{"formula": "Sb", "sg": "Pm-3m", "case": "at 1.5 GPa", "xc": "GGA-PBE", "density of states within about 0.2 eV of the Fermi energy [states/eV per atom]": 0.487, "average Fermi velocity [10⁵ m/s]": 15.78}
{"formula": "Ir3MoRu3Ti", "sg": "P4mm", "case": "cell parameters taken from TiMoRu3Ni3", "xc": "r²SCAN", "density of states within about 0.2 eV of the Fermi energy [states/eV per atom]": 0.677}
{"formula": "Cs2AgInCl6 double perovskite", "sg": "Fm-3m", "xc": "GGA-PBE", "ρ [g cm⁻³]": 3.860, "average nearest-neighbor distance [Å]": 2.824, "unit-cell parameter a [Å]": 10.65, "mean distance d_avg of the 2 nearest atoms from the Cl site [Å]": 2.662, "experimental value": "a = 10.47 Å (cubic double perovskite (elpasolite), 300 K, powder XRD)"}
{"formula": "CrTaTe4", "sg": "P2/m", "case": "without spin polarization", "xc": "r2SCAN+rVV10", "remark": "doubtful: it includes the strain energy of another functional's geometry", "ΔE vs. ferromagnetic start [meV per Cr atom]": 1449}
{"formula": "PbSiSn2", "sg": "Pmm2", "case": "ε_biax = +1.5% in the (001) plane, all other strains zero", "xc": "LDA", "energy difference ΔE with respect to the unstrained lattice [meV atom⁻¹]": 4.715, "average of the two in-plane principal stresses (tension taken as positive) [GPa]": 1.586}
{"formula": "LuPtSn", "sg": "P-62m", "xc": "GGA-PBE", "density of states within about 0.2 eV of the Fermi energy [states/eV per atom]": 0.346}
{"formula": "WTe2", "sg": "Pmn21", "case": "+1% uniaxial strain along [010]", "xc": "GGA-PBE", "density of states within about 0.4 eV of the Fermi energy [states/eV per atom]": 0.298}
{"formula": "CdHgS2", "sg": "Cm", "case": "+1% uniaxial strain along [100], other dimensions held", "xc": "GGA-PBEsol", "energy difference ΔE with respect to the unstrained lattice [meV atom⁻¹]": 0.526, "σ_uniaxial (tensile > 0) [GPa]": 0.856}
{"formula": "YGe2TaO6", "sg": "P4/mmm", "xc": "GGA-PBEsol", "calculated minimum direct band gap [eV]": 0.806}
{"formula": "rock-salt LaAs", "sg": "Fm-3m", "case": "-0.5% biaxial strain in the (110) plane", "xc": "PBE+D4", "average volume per atom [Å3/atom]": 28.8, "experimental value": "unstrained LaAs (Fm-3m): volume = 28.72 Å³/atom (diffraction)"}
{"formula": "C14 Cr2Ti", "sg": "P63/mmc", "xc": "LAK", "density of states within about 0.4 eV of the Fermi energy [states/eV per atom]": 0.642}
{"formula": "Na2LuAgI6", "sg": "Fm-3m", "xc": "PET-OMAD-S+D3(BJ) (machine-learned potential)", "formation energy per atom [eV atom⁻¹]": -1.08}
{"formula": "AgNaSc2Te4", "sg": "P4/mmm", "xc": "AM05", "frequency of the lowest Γ-point optical mode (negative values denote imaginary frequencies) [cm⁻¹]": -53.27}
{"formula": "layered perovskite F4K2Ni", "case": "strained +3.38% in shear between [100] and [001]", "xc": "GGA-PBEsol", "average nearest-neighbor distance [Å]": 2.170, "d_min(Ni–first shell) [Å]": 1.988, "longest Ni–X distance (X = first-shell neighbor) [Å]": 1.992}
{"formula": "α-cristobalite O2Si", "xc": "PW91", "remark": "doubtful: it includes the strain energy of another functional's geometry", "ΔE relative to C2221 [meV atom⁻¹]": -6.09}
{"formula": "Ge3O8Si", "sg": "R-3", "case": "[1-100] axis strained uniaxially by -0.8%", "xc": "PBE+D3", "average electron effective mass [m₀]": 0.20}
{"formula": "AlGaO3", "sg": "P21", "case": "[100] axis strained uniaxially by +0.75%", "xc": "GGA-PBE", "remark": "doubtful", "direction-averaged hole mass mh (harmonic mean) [m₀]": 4.029}
{"formula": "Fe2Pd3Pt3", "sg": "P4mm", "xc": "SevenNet-l3i5 (machine-learned potential)", "average volume per atom [Å3/atom]": 14.9}
{"formula": "alpha-BrNZr", "xc": "LAK", "calculated minimum direct band gap [eV]": 2.399}
{"formula": "GeMo2Si7W2", "sg": "Pm", "xc": "MACE-MPA-0 (machine-learned potential)", "G_VRH [GPa]": 182.1, "Hill-averaged Young's modulus [GPa]": 444.4}
{"formula": "CrKS2", "sg": "R-3m", "case": "cell parameters taken from KTiS2", "xc": "GGA-PBEsol", "magnetization M [μ_B/atom]": 0.75}
{"formula": "C2Ge2HfSi3", "sg": "Cm", "xc": "MACE-MPA-0 (machine-learned potential)", "remark": "without LO-TO splitting", "highest Γ-point phonon frequency [cm⁻¹]": 697}
{"formula": "KO2Sb", "sg": "R-3m", "xc": "SevenNet-0 (machine-learned potential)", "G_VRH [GPa]": 28.73, "Hill-averaged Young's modulus [GPa]": 73.31, "C11 [GPa]": 103.8, "C12 [GPa]": 35.78, "C13 [GPa]": 29.62, "C33 [GPa]": 94.05}
{"formula": "MgAlCH", "sg": "P4/mmm", "case": "[110] axis strained uniaxially by -0.75%", "xc": "SevenNet-0 (machine-learned potential)", "remark": "doubtful: it relaxed to a cell whose proportions differ from the given one's by over 8%", "energy difference ΔE with respect to the unstrained lattice [meV atom⁻¹]": 0.507, "σ_uniaxial (tensile > 0) [GPa]": -2.283}
{"formula": "Co4TaW", "sg": "F-43m", "case": "ferromagnetic", "xc": "r2SCAN+rVV10", "remark": "doubtful: it includes the strain energy of another functional's geometry", "formation energy per atom [eV atom⁻¹]": -0.02}
{"formula": "CoNi4Si10", "sg": "R-3m", "xc": "LDA", "formation energy per atom [eV atom⁻¹]": -0.50}
{"formula": "Al3GaN6Sc2", "sg": "Cm", "case": "biaxially strained by -1% in the (100) plane", "xc": "PET-OMAD-S+D3(BJ) (machine-learned potential)", "average volume per atom [Å3/atom]": 9.2}
{"formula": "In2PTe", "sg": "Imma", "xc": "r²SCAN", "ρ [g cm⁻³]": 5.773, "average nearest-neighbor distance [Å]": 2.764, "unit-cell parameter a [Å]": 6.971, "unit-cell parameter b [Å]": 7.133, "unit-cell edge length c [Å]": 8.982, "mean distance d_avg of the 2 nearest atoms from the P site [Å]": 2.690}
{"formula": "FePS3", "sg": "C2/m", "case": "biaxially strained by +1.5% in the (001) plane", "xc": "rVV10", "maximum site-projected spin moment [μ_B]": 3.343, "energy difference ΔE with respect to the unstrained lattice [meV atom⁻¹]": 3.880, "average of the two in-plane principal stresses (tension taken as positive) [GPa]": 2.034, "experimental value": "unstrained FePS3 (monoclinic layered, C2/m): ordered moment = 4.52 μB (single crystal, for Fe, 2 K, single-crystal neutron diffraction)"}
{"formula": "AlCu", "sg": "Pm-3m", "case": "cell parameters taken from CuIn", "xc": "RPBE", "density of states within about 0.2 eV of the Fermi energy [states/eV per atom]": 0.486, "average Fermi velocity [10⁵ m/s]": 9.802}
{"formula": "Cu2InO4Sc", "sg": "P2/m", "case": "cell parameters taken from Cu2InAlO4", "xc": "PBE0", "calculated E_gap [eV]": 3.86}
{"formula": "Ti3PtPd2Ge3", "sg": "Amm2", "xc": "GGA-PBE", "ρ [g cm⁻³]": 8.931, "average nearest-neighbor distance [Å]": 2.575, "unit-cell parameter a [Å]": 3.760, "unit-cell parameter b [Å]": 11.50, "unit-cell edge length c [Å]": 6.617, "mean distance d_avg of the 4 nearest atoms from the Pt site [Å]": 2.532}